cubic perovskite TiCaO$_3$
functional: DFT (r2SCAN)
B$_0$: 192 GPa
observed: TiCaO3 (perovskite, Pnma): bulk modulus = 177 GPa (adiabatic aggregate value)

Ta$_2$AgNaO$_6$ [#146]
functional: MACE-MPA-0 (machine-learned potential)
B$_0$: 136 GPa

ScAs [#225], in the unit cell of YAs
functional: DFT-PBEsol
B$_0$: 41 GPa

LuInGa2O6 [Cm]
functional: SevenNet-l3i5 (machine-learned potential)
B$_0$: 115 GPa

bct C [#139]
functional: MACE-MPA-0+D3(BJ) (machine-learned potential)
B$_0$: 425 GPa
observed: C (diamond): bulk modulus = 443 GPa (isothermal)

wurtzite InSb, starting from the wurtzite structure
functional: vdW-DF-C09
B$_0$: 42 GPa
observed: InSb (F-43m): bulk modulus = 48.1 GPa (single crystal, 0 K, ultrasonic pulses)

Al$_3$Cu [#12]
functional: DFT (LDA)
B$_0$: 104 GPa

Au$_2$CoRh [#12]
functional: SevenNet-l3i5 (machine-learned potential)
B$_0$: 183 GPa